First-principles data

crystal, symmetry, system, functional, remark, result, expt.
monoclinic GaTe, -, -, optB86b-vdW, -, lattice parameter a 17.415 Å; b-axis lattice constant 4.124 Å; unit-cell parameter c 10.494 Å; unit-cell angle β 103.74 degrees, "a = 17.404, b = 4.077, c = 10.456 Å (on the paper's own axes)"
skutterudite As3Ir, -, -, RPBE, -, E_form -0.35 eV/atom, -
CeSn3, Pm-3m, -, DFT (LDA), -, lattice parameter a 4.601 Å, a = 4.722 Å (ordered Cu3Au type)
Ag2Gd, I4/mmm, -, r2SCAN+D4, -, Gd spin moment 7.14 Bohr magnetons, -
Cl3Ga, C2/m, -, "PET-OMATPES (a learned potential that was trained on r2SCAN), at its own relaxed structure and not DFT's", -, E_form -1.31 eV/atom, "formation enthalpy -525 kJ/mol (298 K, thermochemical tables)"
ClO3Rb, R3m, -, r2SCAN0, without LO-TO splitting, highest-frequency Γ mode without LO–TO splitting 1021 cm^-1, -
defect chalcopyrite ZnGa2Se4, I-4, on the r2SCAN structure, B3LYP, -, calculated VBM–CBM gap 2.76 eV, "band gap 2.2 eV (defect chalcopyrite, 298 K, approximate)"
α-CNb2, Pnma, -, MS2, -, lattice parameter a 10.930 Å; b-axis lattice constant 3.082 Å; unit-cell parameter c 4.965 Å, -
L21 Co2GaV, -, -, DFT-HSE06, -, total magnetic moment per atom 0.27 μ_B/atom, saturation moment per atom 0.487 μB (L2_1)
B6Ce, Pm-3m, -, HSE06+D3, -, atomic volume 9.8 Å^3/atom, "volume 10.16 Å³/atom (338 K, diffraction)"
rutile F2Zn, P4_2/mnm, -, DFT-PBEsol, -, calculated VBM–CBM gap 3.46 eV, band gap 7.0 eV
spinel MnCr2S4, Fd-3m, -, BEEF-vdW, -, atomic volume 18.8 Å^3/atom, volume 18.45 Å³/atom (diffraction)
NiO4W, P2/c, -, r2SCAN+D3, -, lattice parameter a 4.568 Å; b-axis lattice constant 5.645 Å; unit-cell parameter c 4.891 Å; unit-cell angle β 89.77 degrees, "a = 4.599, b = 5.661, c = 4.907 Å (powder, on the paper's own axes)"
L12 Fe3Pt, Pm-3m, -, BLYP, -, E_form -0.09 eV/atom, -
antifluorite BBe2, -, -, DFT-PBE, -, lattice parameter a 4.569 Å, a = 4.661 Å (fluorite type)
mixed-valence perovskite AuBr3Cs, -, -, HSE06+D3, -, lattice parameter a 7.674 Å; unit-cell parameter c 11.280 Å, "a = 7.759, c = 11.308 Å (tetragonal distorted perovskite, powder X-ray diffraction)"
Ni2SiO4, Fd-3m, -, DFT-r2SCAN, in its own antiferromagnetic order, total magnetic moment per atom 0.00 μ_B/atom, -
Cs2HgSe8Sn3, P2_12_12_1, -, optB86b-vdW, -, E_form -0.60 eV/atom, -
tetragonal BaO2, -, -, r2SCAN+rVV10, -, static dielectric constant 13.0, "static permittivity 10.7 (298 K, at 2 MHz)"
bytízite (Cu3SbSe3), -, -, "HSE06, corrected for spin-orbit coupling", -, calculated direct band gap 1.68 eV, -
Heusler Co2FeGe, Fm-3m, -, vdW-DF3-opt2, -, total magnetic moment per atom 1.37 μ_B/atom, net moment 1.44 μB/atom
rock-salt SSr, -, r2SCAN+rVV10 optimized structure, HSE06 with spin-orbit coupling, -, calculated VBM–CBM gap 3.40 eV, "band gap 4.3 eV (rock salt, indirect)"
trigonal Bi2Mg3, -, -, SCAN, -, polycrystalline shear modulus G 16.8 GPa; polycrystalline Young's modulus E 44.3 GPa; Poisson's ratio of a randomly oriented polycrystal 0.320; C11 68.0 GPa; C12 35.4 GPa; C13 22.0 GPa, "shear modulus 13.4 GPa (resonant ultrasound spectroscopy), Young's modulus 36 GPa (by resonant ultrasound spectroscopy)"
rhombohedral Sb, R-3m, -, vdW-DF-cx, -, polycrystalline shear modulus G 30.0 GPa; polycrystalline Young's modulus E 73.2 GPa; Poisson's ratio of a randomly oriented polycrystal 0.218; C11 102 GPa; C12 24.3 GPa; C13 26.5 GPa, "shear modulus 19.3 GPa, Young's modulus 75.8 GPa, Poisson's ratio 0.33 (rhombohedral, polycrystal, derived from measured elastic moduli), C11 101.3 GPa (single crystal, 295 K), C12 34.5 GPa (single crystal, 295 K), C13 29.2 GPa (single crystal, 295 K)"
Ba5Nb4O15, P-3m1, -, revPBE+D3, -, E_form -2.89 eV/atom, -
scheelite GeO4Zr, -, -, vdW-DF-cx, -, calculated VBM–CBM gap 3.94 eV, -
B11Li6O22Rb5, C2, -, HSEsol, -, lattice parameter a 11.586 Å; b-axis lattice constant 7.079 Å; unit-cell parameter c 13.678 Å; unit-cell angle β 107.37 degrees, -
CCr2Ga, P6_3/mmc, -, r2SCAN+D4, -, Cr spin moment 1.81 Bohr magnetons, -
matlockite-type ClFSr, P4/nmm, -, DFT-PBEsol, -, bulk modulus K 54 GPa, bulk modulus 61 GPa
Pd3Pb, Pm-3m, -, DFT-PBE, -, atomic volume 17.4 Å^3/atom, volume 16.16 Å³/atom (diffraction)
rock-salt FNa, Fm-3m, -, HSE06+D3, -, calculated VBM–CBM gap 8.83 eV, optical gap 10.71 eV
O13V6, C2/m, -, optB88-vdW, -, E_form -2.59 eV/atom, formation enthalpy -1062 kcal/mol (298 K)